First-principles data

formula  space group  case  method  remark  result  experimental value
Mg2Cu3O5  Imm2  -  MACE-MPA-0 (machine-learned potential)  -  shear modulus (Hill average) 22.57 GPa; Young's modulus (Hill average) 63.61 GPa; Poisson's ratio (Hill average) 0.409; longitudinal speed of sound in a polycrystal 5.756 km/s; transverse speed of sound in a polycrystal 2.257 km/s; elastic Debye temperature 333.0 K  -
hexagonal Be<sub>2</sub>Hf<sub>2</sub>AlSb  P-6m2, #187  -  DFT-LDA  -  theoretical band gap 0.00 eV  -
cubic Co  Fm-3m, #225  -  RPBE  -  elastic Debye temperature 484.9 K  Debye temperature = 410 K (cubic)
lonsdaleite (C)  -  ε<sub>biax</sub> = -1% in the (0001) plane  MACE-MPA-0 (machine-learned potential)  -  volume 5.7 Å³/atom  unstrained C (P63/mmc): volume = 5.66 Å³/atom (diffraction)
orthorhombic Al<sub>2</sub>ZrO<sub>5</sub>  Cmcm, #63  strained +3.38% in shear between [100] and [001]  DFT (PBEsol)  doubtful  electron effective mass 1.55 m_e  -
rhombohedral ScInGa<sub>2</sub>O<sub>6</sub>  R3, #146  ε<sub>biax</sub> = +1.6% in the (0001) plane  DFT (PBEsol)  -  energy relative to the unstrained cell 6.270 meV/atom; mean in-plane stress, positive in tension 5.985 GPa  -
lithium niobite (LiNbO<sub>2</sub>)  -  ε<sub>biax</sub> = +2% in the (0001) plane  MACE-MPA-0 (machine-learned potential)  -  lowest optical phonon at the zone centre (negative if imaginary) 59.56 cm⁻¹  -
trigonal CoPd  P3m1, #156  uniaxial [0001] strain of +2.4%  DFT (PBE)  -  volume 13.5 Å³/atom  -
trigonal Cd<sub>3</sub>S<sub>2</sub>Te  P3m1, #156  ε<sub>biax</sub> = -2% in the (0001) plane  CHGNet 0.3.0 (machine-learned potential)  -  volume 28.7 Å³/atom  -
orthorhombic Mg<sub>3</sub>CdN<sub>2</sub>I<sub>2</sub>  Cmm2, #35  -  DFT (PBEsol)  -  formation energy -0.58 eV/atom  -
trigonal ordered Cd<sub>0.5</sub>Zn<sub>0.5</sub>S  P-3m1, #164  -  optB88-vdW  doubtful  hole mass (harmonic mean over directions) 1.111 m_e  -
TaWCSi  R3m  -2% biaxial strain in the (0001) plane  DFT-LDA  -  density of states within about 0.2 eV of the Fermi level 0.755 states/eV per atom; mean Fermi velocity 4.172 10⁵ m/s  -
tetragonal Mg<sub>2</sub>LiIr<sub>3</sub>In<sub>2</sub>  P-4m2, #115  -  DFT (PBE)  -  density of states at the Fermi level 0.264 states/eV per atom  -
YScO3  P2/m  -  DFT (PBE)  -  formation energy -3.47 eV/atom  -
tetragonal SnZn<sub>3</sub>Te<sub>4</sub>  P4/mmm, #123  -  rVV10  -  theoretical band gap 0.00 eV  -
rhombohedral GeBi<sub>2</sub>Se<sub>4</sub>  R-3m, #166  -  DFT-LDA  -  formation energy -0.08 eV/atom  -
WCrB8  C2/m  -  MACE-MPA-0 (machine-learned potential)  -  volume 8.1 Å³/atom  -
monoclinic ordered Ge<sub>1.5</sub>Si<sub>1.5</sub>N<sub>4</sub>  Pm, #6  uniaxially strained by +1.5% along [100], zero transverse strain  PET-OMAD-S+D3(BJ) (machine-learned potential)  -  energy relative to the unstrained cell 2.600 meV/atom; uniaxial stress, positive in tension 4.949 GPa  -
monoclinic ordered Hf<sub>0.75</sub>Zr<sub>0.25</sub>N  C2/m, #12  uniaxial [010] strain of +1.5%  DFT (PBEsol)  -  density of states within about 0.2 eV of the Fermi level 0.309 states/eV per atom; energy relative to the unstrained cell 2.921 meV/atom; uniaxial stress, positive in tension 5.407 GPa  -
GeSc2Se4  -  sheet, +0.75% biaxial strain in its plane  vdW-DF-C09  doubtful  ionization potential 5.06 eV  -
monoclinic ZrSi<sub>2</sub>Ge<sub>3</sub>  Cm, #8  -  PET-OMAD-S (machine-learned potential)  -  formation energy -0.03 eV/atom  -
tetragonal SrPbSn<sub>2</sub>O<sub>6</sub>  P4/mmm, #123  -  DFT (PBEsol)  without LO-TO splitting  highest zone-center phonon 738 cm-1  -
rhombohedral RbSn<sub>2</sub>P<sub>3</sub>O<sub>12</sub>  R-3, #148  -  DFT (r2SCAN)  -  electron effective mass 0.52 m_e  -
hexagonal ordered AlSe<sub>0.5</sub>S<sub>0.5</sub>  P-6m2, #187  pressure: 1 GPa  PBE+D3(BJ)  -  volume 22.2 Å³/atom  -